BiThTe (P4/nmm)
functional: r²SCAN+rVV10
net spin moment: 0.00 Bohr magnetons per atom

As16S17 (P1)
functional: G0W0 with spin-orbit coupling
computed band gap: 3.08 eV

Rb2Te3 (Pnma)
functional: r²SCAN+rVV10
incompressibility: 16 GPa

CoPt8 (I4/mmm)
functional: r²SCAN
net spin moment: 0.48 Bohr magnetons per atom

Ta2Mo3 (I4/mmm)
functional: r²SCAN
shear modulus G: 101 GPa
Young modulus: 267 GPa

Ta3Al2C (P4132), (221) surface, slab: large
functional: RPBE
DFT-RPBE adsorption energy E_ads of O: -2.36 eV

Ge3TeSe2 (P-3m1)
functional: PBEsol
E_f: -0.18 eV/atom

LiGaCl4 (P21/c)
functional: r²SCAN
net spin moment: 0.00 Bohr magnetons per atom

(11-20) BiZnO3 surface (R3)
functional: HSE06, as a correction to r²SCAN+rVV10
remark: from the mean of two faces 0.4 eV apart
ionisation potential at the HSE06 level: 6.38 eV
HSE06 electron affinity: 4.91 eV

Ag2Ga (P-62m)
functional: r²SCAN+rVV10
incompressibility: 105 GPa

ZrTiZnN (P63mc)
functional: r²SCAN
V/N: 14.7 Å³ per atom

(100) TaSe3 surface (P21/m)
functional: rev-vdW-DF2
surface energy: 0.34 J m⁻²

ordered Hg0.5Cd0.25Zn0.25S (I-42m)
functional: HSE06
hole Fermi surface complexity factor (HSE06): 2.4
HSE06 hole effective mass along the lightest direction: 0.73 m_0
largest principal hole effective mass (HSE06): 0.86 m_0
minimum vertical separation between the two highest valence bands near the VBM (HSE06): 0.00 eV
assured HSE06 complexity factor for holes: 2.4
assured HSE06 hole DOS effective mass: 1.39 m_0

SmNb2N4 (Cmcm)
functional: r²SCAN
incompressibility: 252 GPa

DyCuAl3 (I4mm)
functional: r²SCAN
remark: 4f levels left out
computed band gap: 0.00 eV

Cu2GeTeS2 (Imm2), point defect Ta_Cu
functional: r²SCAN, against HSE06's band edges
position of the defect's donor level below E_CBM: 0.51 eV
acceptor CTL w.r.t. VBM: 0.96 eV
trap depth of the deepest defect level, relative to the nearest band edge: 0.50 eV
defect luminescence band maximum: 0.37 eV
classical barrier for nonradiative carrier capture: 0.24 eV

NbBr4Cl (P-1)
functional: r²SCAN+rVV10
theoretical density: 4.15 g/cm³
formation energy with respect to competing phases: 3 meV/atom
energy of cohesion: 3.45 eV/atom

Y3WB7 (Cmcm)
functional: r²SCAN
V/N: 12.0 Å³ per atom
lab value: volume 11.91 Å³/atom (diffraction)

Hf2SnN MAX phase (P63/mmc)
functional: PBEsol
V/N: 16.3 Å³ per atom

ZrTi7N8 (Fm-3m)
functional: r²SCAN
E_f: -1.91 eV/atom

FeIr3 (I4/mmm)
functional: r²SCAN
modulus of the electron spin polarization P(EF): 1 %

Al2GeSe (I-42d)
functional: r²SCAN
theoretical density: 3.60 g/cm³
formation energy with respect to competing phases: 13 meV/atom
energy of cohesion: 3.83 eV/atom

L12 MnNi3 (Pm-3m)
functional: r²SCAN+rVV10
theoretical density: 8.68 g/cm³
formation energy with respect to competing phases: -35 meV/atom
energy of cohesion: 4.75 eV/atom
DOS(EF): 0.43 per eV per atom

Ruddlesden–Popper Sr4Ti3O10, point defect Na_i
functional: a hydrogen-like model (on r²SCAN's band mass)
remark: a hydrogen-like estimate
position of the defect's donor level below E_CBM: 0.00 eV
trap depth of the deepest defect level, relative to the nearest band edge: 0.00 eV

Ti2CSb (P63/mmc)
functional: r²SCAN
V/N: 14.9 Å³ per atom

ThRh3C (Pm-3m)
functional: r²SCAN+rVV10
E_f: -0.44 eV/atom

CuIn2PS2 (I-4m2)
functional: a calculation of effective masses (r²SCAN on HSE06's structure, without spin-orbit coupling)
VB1–VB2 splitting at the VBM: 0.02 eV

(01-11) Ce2O2Se surface (P-3m1)
functional: r²SCAN
surface energy: 0.59 J m⁻²

Au7Hg (Fm-3m)
functional: r²SCAN+rVV10
theoretical density: 18.59 g/cm³
formation energy with respect to competing phases: 16 meV/atom
energy of cohesion: 3.42 eV/atom
DOS(EF): 0.31 per eV per atom

La17MnSn6O36 (P1), (001) surface
functional: r²SCAN
surface energy: 0.57 J m⁻²

CsGaS2-mC16 (C2/c)
functional: QSGW with the vertex
vertex-corrected QSGW band gap: 5.49 eV
minimum vertical gap Eg,dir at the vertex-corrected QSGW level: 5.51 eV

Ti3Ge (P42/n), without spin polarization
functional: r²SCAN+rVV10
V/N: 16.6 Å³ per atom